Simulation summary

PBEsol+DMFT predicts that InNi₂Pd (No. 123) ((001) in-plane biaxial strain of +1%) has a largest lasting moment of a d shell in the paramagnet of 0.313 μB, a largest instantaneous moment of a d shell of 1.008 μB and a mass enhancement of the quasiparticles of 2.230.
HSE06 gives Pb2HgZnSe4 (Pm) a calculated smallest direct gap of 1.990 eV and a hole mass (harmonic mean over directions) of 0.565 m_e.
PBEsol gives ordered Cs₀.₅Na₀.₅O (No. 15) a calculated smallest direct gap of 1.962 eV.
PET-OMAD-S+D3(BJ) (machine-learned potential) predicts that SiN₂ (No. 205) ((001) in-plane biaxial strain of -2.4%) has an energy relative to the unstrained cell of 23.82 meV/atom and a mean in-plane stress, positive in tension of -22.68 GPa.
TASK predicts that InGaAl8As4P6 (Pm) has a calculated band gap of 2.3 eV.
PET-MAD-S 1.6 (machine-learned potential) gives SnHg₂S₂Te (No. 139) a bulk modulus of 50 GPa.
PBEsol predicts that phi-AgIn2 (I4/mcm) has a formation energy of -0.1 eV per atom.
PET-OMat-S (machine-learned potential) predicts that Cd4S3Te (C2/m) has a shear modulus (Hill average) of 25.62 GPa, a Young's modulus (Hill average) of 66.67 GPa, a Poisson's ratio (Hill average) of 0.301, a longitudinal speed of sound in a polycrystal of 3.845 km/s, a transverse speed of sound in a polycrystal of 2.052 km/s and an elastic Debye temperature of 240.1 K.
PBEsol predicts that Al₂NiRh₄Cr (No. 123) has a lattice constant a of 4.154 Å, a lattice constant c of 5.998 Å, a density of 9.247 g/cm³ and a mean distance to the nearest neighbour of 2.562 Å.
PBEsol predicts that La₂STeH₂ (No. 164) has a bulk modulus of 76 GPa.
r2SCAN+D3(BJ) gives C₃₄H₂₀F₄O₂ (No. 2) (at p = 3 GPa) a longest distance from C to its first shell of neighbours of 1.448 Å and a change in volume of -12.64 %.
PBEsol gives Hf₄SiC₃ (No. 194) a volume of 14 Å³ per atom.
r2SCAN+D3(BJ) gives Sn₂ZrS₆ (No. 162) (P-31m configuration, 33% heteroatomic pairs) an electron effective mass of 0.49 electron masses.
LDA (VWN) predicts that GaNi₅Se₂ (No. 139) has a density of states within about 0.2 eV of the Fermi level of 0.540 states/eV per atom.
r2SCAN gives chalcopyrite GaLiSe₂ (fixed LiAlSe₂ cell) an electron effective mass of 0.28 electron masses.
r2SCAN+D3(BJ) predicts that Pt₂SnS₂Se₄ (No. 156) (+1.5% strain along [0001], no Poisson relaxation) (remark: doubtful: the gap is so narrow that the bands may be crossed or inverted) has a calculated smallest direct gap of 1.062 eV.
AM05 predicts that Ga₂Au₂C₃ (No. 160) has a formation energy of 1.1 eV per atom.
r2SCAN gives Na2AlH5 (P4/mmm) a formation energy of -0.2 eV per atom.
WC gives ordered Hg₀.₂Zn₀.₈Te (No. 160) an electron effective mass of 0.05 electron masses.
PBEsol predicts that La3Te2S2 (C2/m) has a volume of 32 Å³ per atom.
HSE12 gives AgCNSe (No. 58) ((010) in-plane biaxial strain of -1.2%) a calculated band gap of 3.5 eV.
PBEsol gives Yb₄P₂O (No. 139) (remark: doubtful) a mean electronic relative permittivity of 9.314 and a long-wavelength refractive index (mean over directions) of 3.052.
HSE06 gives Gd₂C (No. 166) a density of states within about 0.2 eV of the Fermi level of 0.383 states/eV per atom, a spin polarisation near the Fermi level of 24.82 %, a shear modulus (Hill average) of 27.41 GPa, a Young's modulus (Hill average) of 69.66 GPa, an elastic constant C11 of 140.9 GPa and an elastic constant C12 of 38.17 GPa.
Experimentally, unstrained SnO (P4/nmm) has a volume of 18.13 Å³/atom (296 K, diffraction). r2SCAN+D3(BJ) gives romarchite (SnO) (under uniaxial strain of -2.4% in the [110] direction) a volume of 17 Å³ per atom.